Calculated properties

compound, space group, case, method, remark, result, lab value
Lu6In3PN2, C2/m, -, LDA, doubtful: it includes the strain energy of another functional's geometry, enthalpy of formation -1.14 eV/atom, -
FeV, Pm-3m, -3% biaxial strain in the (001) plane, rSCAN, doubtful, volume 12.1 Å3/atom, unstrained FeV (Pm-3m): volume 12.32 Å³/atom (diffraction)
BiNbO4, Cmc21, -, PBEsol0, -, computed min. direct gap 4.630 eV, "BiNbO4 (P-1): optical gap 3.36 eV (at an unstated temperature, by diffuse reflectance, on a polycrystal)"
Ga5Al3N6As2, P3m1, -, HSEsol, -, computed band gap 0.00 eV, -
YAuInAl4, P4/mmm, on the lattice of YRhInAl4, r²SCAN, -, mean nearest-neighbor separation 2.710 Å; mean distance d_avg of the 8 nearest atoms from the Au site 2.592 Å, -
Hg4 Mg2 S1 Se5, Cm, -, HSE06, -, volume 27.7 Å3/atom, -
Ag1 Li1 O4 Rb2 Th1, Cm, -, HSE06, -, computed band gap 3.66 eV, -
ordered Ti0.5Zr1.5Ga, Fmm2, -, MACE-MPA-0 (machine-learned potential), -, bulk modulus 88 GPa, -
KS, P-6m2, -, PBEsol, without LO-TO splitting, highest phonon wavenumber at q = 0 (without LO–TO splitting) 441 cm⁻¹, -
Al3 As1 N1 P1, P3m1, at a pressure of 4 GPa, r²SCAN0, -, computed min. direct gap 1.198 eV, -
Al1 In1 Li2 S3 Se1, P1, -, r²SCAN, without LO-TO splitting, highest phonon wavenumber at q = 0 (without LO–TO splitting) 430 cm⁻¹, -
Cu1 Ni2 Sn1, I4/mmm, (001) plane strained biaxially by +1%, HSE06, doubtful: it relaxed to a cell whose proportions differ from the given one's by over 8%, computed band gap 0.00 eV, -